{"formula": "CsRbMgCdSb2", "sg": "Pm", "case": "2 + 2 superlattice", "xc": "GGA-PBEsol", "average volume per atom [Å³ per atom]": 34.4}
{"formula": "CuAgSc2S4", "sg": "P2221, #17", "case": "superlattice with 2/2 periodicity", "xc": "GGA-PBEsol", "formation enthalpy [eV/atom]": -1.13}
{"formula": "W2Pd4CdAu", "sg": "R-3m", "case": "1 + 1 superlattice", "xc": "GGA-PBEsol", "theoretical E_gap [eV]": 0.00}
{"formula": "ordered TiTa0.5Nb0.5Bi", "sg": "P4mm, #99", "case": "superlattice with 1/1 periodicity", "xc": "SevenNet-0 (machine-learned potential)", "Debye temperature from elastic constants [K]": 226.9}
{"formula": "ordered ZnS0.5Se0.25Te0.25", "sg": "P-4m2, #115", "xc": "AM05", "formation enthalpy [eV/atom]": -0.54}
{"formula": "Ba2BiSbO6", "sg": "Cm, #8", "case": "superlattice with 2/2 periodicity", "xc": "GGA-PBEsol", "direction-averaged hole mass mh (harmonic mean) [m0]": 1.030}
{"formula": "LaNi", "sg": "P63/mmc", "experimental value": "LaNi (CrB type, Cmcm): formation enthalpy -49.6 kJ/mol", "xc": "GGA-PBEsol", "formation enthalpy [eV/atom]": -0.26}
{"formula": "ordered PbSe0.5S0.5", "sg": "P4/nmm, #129", "case": "superlattice with 2/2 periodicity", "experimental value": "PbSe0.5S0.5 (alloy, Fm-3m): band gap 0.33 eV (300 K)", "xc": "DFT-LDA", "theoretical E_gap [eV]": 0.00}
{"formula": "ordered Sr1.5Ca0.5CuSb", "sg": "P-4m2, #115", "xc": "WC", "remark": "doubtful: it includes the strain energy of another functional's geometry", "formation enthalpy [eV/atom]": -0.54}
{"formula": "Y8ON", "sg": "C2, #5", "case": "superlattice with 1/1 periodicity", "xc": "r2SCAN meta-GGA", "formation enthalpy [eV/atom]": -0.90}
{"formula": "YNi4In", "sg": "F-43m, #216", "xc": "vdW-DF-cx", "electronic DOS in a window of about ±0.4 eV centered on the Fermi energy [states/eV per atom]": 0.800}
{"formula": "HfTi2N", "sg": "Cmc21, #36", "xc": "BEEF-vdW", "formation enthalpy [eV/atom]": -0.88}